Simulation summary

| Compound | Space group | Case | Functional | Computed band gap [eV] | lab value |
|---|---|---|---|---|---|
| In₅Bi₃ | I4/mcm, tetragonal | nonmagnetic calculation | r2SCAN+rVV10 | 0.00 | In5Bi3 (I4/mcm): band gap 0 eV (a metal, no gap) |
| ferroelectric LiNbO₃ | R3c, rhombohedral | - | r2SCANh | 4.89 | band gap 4.09 eV (UV absorption edge) |